Computed values

We ran LDA (VWN) on CrRh2Pb (I4/mmm) and found that its density of states within about 0.4 eV of the Fermi level is 0.702 states/eV per atom and its largest spin moment on one atom is 2.839 μB. We ran PBE+U on Co2SbAsO6 (Cmcm) and found that its volume is 13.5 Å³ per atom. We ran HSE06 on Pd3Cu3V2 (Fmmm, orthorhombic) and found that its longitudinal speed of sound in a polycrystal is 4.726 km/s, its transverse speed of sound in a polycrystal is 2.422 km/s and its elastic Debye temperature is 332.8 K. We ran r2SCAN on Al4SiC4 (P63mc) (at 3 GPa) and found that its volume is 11.0 Å³ per atom. In the lab, Al4SiC4 (P63mc) at ambient pressure shows a volume of 11.20 Å³/atom (298 K, diffraction). When Hg3BeS4 (P-43m, cubic) (+1.2% biaxial strain parallel to (001)) is calculated with HSE06, the calculated band gap is 1.33 eV. When Sn2AgNi (P2_1/m, monoclinic) (-3% [010] uniaxial strain) is calculated with PBEsol, the density of states within about 0.2 eV of the Fermi level is 0.374 states/eV per atom, the energy relative to the unstrained cell is 0.871 meV/atom and the uniaxial stress, positive in tension is -0.593 GPa. When ordered PbSe0.75Te0.25 (P4mm, tetragonal) is calculated with LDA, the calculated band gap is 0.19 eV. We ran HISS on IrAg2Br6 (R-3, rhombohedral) and found that its calculated band gap is 0.00 eV. We ran PBEsol+D3 on Al3Au5 (P4/mmm, tetragonal) (remark: doubtful: it includes the strain energy of another functional's geometry) and found that its energy of formation is -0.37 eV per atom. When Mn6PbTe7 (R3m, rhombohedral) is calculated with PBEsol (remark: doubtful), the density of states within about 0.4 eV of the Fermi level is 0.530 states/eV per atom, the spin polarisation near the Fermi level is -19.67 % and the largest spin moment on one atom is 4.278 μB. We ran HSE06 on MgAs4O8 (P-1, triclinic) and found that its calculated smallest direct gap is 2.891 eV and its median energy of the optical transitions is 8.876 eV. When Ga2MoTa2 (P4/mbm, tetragonal) is calculated with TPSS, the calculated band gap is 0.00 eV. We ran PBEsol on AlInPSb (P222_1, orthorhombic) and found that its lowest optical phonon at the zone centre (negative if imaginary) is 44.28 cm⁻¹. When Sn2Sb2Te5 (P-3m1, trigonal) is calculated with HSE06, the calculated smallest direct gap is 0.493 eV. When Ag6Rh (I4/mmm, tetragonal) is calculated with PBEsol, the energy of formation is 0.10 eV per atom. We ran PBEsol on Cr3PtAu4 (P2/m) (+2.4% uniaxial strain along [100]) and found that its density of states within about 0.4 eV of the Fermi level is 0.670 states/eV per atom, its largest spin moment on one atom is 3.370 μB, its energy relative to the unstrained cell is 3.856 meV/atom and its uniaxial stress, positive in tension is 3.531 GPa.